Computed values

rhombohedral In3ZnAsSe4 (R3m, No. 160)
functional: an optimally tuned hybrid (PBE-based)
optimally tuned αSR: 30.3 %
⟨r²⟩ − ⟨r⟩² of the Wannier function used for tuning: 2.60 Å²

triclinic Sn5Cd2O9Te2 (P1, No. 1)
functional: hybrid DFT (HSE06)
theoretical band gap Eg: 1.72 eV

tetragonal Al2CuNaTe4 (I-4, No. 82)
functional: DFT (r2SCAN)
cell volume per atom: 30.6 A^3/atom

monoclinic ZnMgSi2P4 (C2, No. 5)
functional: r2SCAN+rVV10
bulk modulus: 88 GPa

W8Se9S16 (P-3)
functional: r2SCAN+rVV10
net magnetic moment μ: 0.00 Bohr magnetons per atom

Ti2OTe2 (I4/mmm)
functional: r2SCAN+D4
cell volume per atom: 22.7 A^3/atom

rhombohedral Al3Mg(0001) surface (R-3m, No. 166)
functional: DFT (r2SCAN)
specific surface energy: 0.79 J/m2

monoclinic RhPtAgO4 (P2/m, No. 10)
functional: DFT (r2SCAN)
shear modulus G: 26 GPa
Young's modulus (Y): 72 GPa

Cu3NiSiS5 (P1)
functional: DFT (r2SCAN)
net magnetic moment μ: 0.00 Bohr magnetons per atom

Bi2Se3 (Fddd), (111) surface
functional: r2SCAN+rVV10
specific surface energy: 0.33 J/m2

rhombohedral perovskite CuLaO3, gap: G0W0, wavelength: 365, period: 100, width: 30, height: 150
functional: r2SCAN+U with the gap of VASP's G₀W₀@r2SCAN, with independent particles
film RI at 365 nm: 1.42
film extinction coefficient at 365 nm: 1.55

tetragonal Al3ZnSr (I4mm, No. 107)
functional: DFT (r2SCAN)
D_calc: 3.70 g/cm³
decomposition energy (negative if stable): -23 meV per atom
cohesion energy: 3.13 eV per atom
total density of states (TDOS) at EF: 0.24 per eV per atom

rocksalt scandium monoselenide (Fm-3m, No. 225)
functional: linear response in PBEsol
λ: 0.96

triclinic Ta3Zr8SbO26 (P1, No. 1)
functional: hybrid DFT (HSE06)
theoretical Eg^dir: 5.19 eV

BeBCN3 (P1)
functional: rev-vdW-DF2
D_calc: 2.28 g/cm³
decomposition energy (negative if stable): 0 meV per atom

hexagonal lutetium orthoaluminate (LuAlO3) (P6_3/mmc, No. 194)
functional: DFT (r2SCAN)
D_calc: 7.35 g/cm³
decomposition energy (negative if stable): 83 meV per atom
cohesion energy: 6.82 eV per atom
expt.: LuAlO3 (perovskite, Pnma): density 8.34 g/cm³ (single crystal)

Ag5Zn3Al3 (P3m1)
functional: DFT (r2SCAN)
E_f: -0.01 eV per atom

MgIn2SnN4 (Pmn21), donors: 5, acceptors: 5, bias: 0.3
functional: Kwant, on bands from HSE06 with spin-orbit coupling
tunneling current density at 0.3 V reverse bias: 3.6 log₁₀ of A/cm²
zero-bias tunnelling resistance-area product R0A: -2.8 log₁₀ of Ω cm²
peak forward tunneling current density: 1 log₁₀ of A/cm²

trigonal Zn3Si4H4Br6 (P-3m1, No. 164)
functional: r2SCAN+rVV10
theoretical Kane energy EP of the lowest direct interband transition: 0.02 eV

hexagonal Mg3B5C (P-62m, No. 189)
functional: DFT (r2SCAN)
D_calc: 2.82 g/cm³
decomposition energy (negative if stable): 2 meV per atom
cohesion energy: 5.03 eV per atom
total density of states (TDOS) at EF: 0.10 per eV per atom

tetragonal GaAgGe2P4 (I-42m, No. 121)
functional: DFT (r2SCAN)
net magnetic moment μ: 0.00 Bohr magnetons per atom

rhombohedral Ti3Mg2N5 (R-3m, No. 166)
functional: DFT (r2SCAN)
net magnetic moment μ: 0.00 Bohr magnetons per atom

PdAgAu2 (P4/mmm), (101) surface
functional: DFT (r2SCAN)
specific surface energy: 1.23 J/m2

cubic IrPS (P2_13, No. 198)
functional: DFT (r2SCAN)
E_f: -0.87 eV per atom

trigonal BiLa9P6S2 (P-3m1, No. 164)
functional: DFT (r2SCAN)
cell volume per atom: 28.2 A^3/atom

Rb2HfO3 (Cmcm)
functional: r2SCAN0
net magnetic moment μ: 0.00 Bohr magnetons per atom

cubic nitrosyl hexafluorophosphate ((NO)(PF6)) (P2_13, No. 198)
functional: r2SCAN+rVV10
net magnetic moment μ: 0.00 Bohr magnetons per atom

PtSiS (P213)
functional: r2SCAN+rVV10
cell volume per atom: 16.2 A^3/atom

tetragonal Al2PN (I-42d, No. 122)
functional: DFT (r2SCAN)
bulk modulus: 136 GPa

tetragonal Ag3CuMg4Sb4 (I-4m2, No. 119)
functional: DFT (r2SCAN)
bulk modulus: 65 GPa

orthorhombic hafnium(IV) oxide (HfO2) (Pbca, No. 61)
functional: DFT (r2SCAN)
theoretical Eg^dir: 4.56 eV
expt.: HfO2 (monoclinic, P21/c): smallest direct gap 5.61 eV (powder, 300 K, diffuse reflectance)

BeP2N4 (I-42d)
functional: hybrid DFT (HSE06)
theoretical band gap Eg: 5.05 eV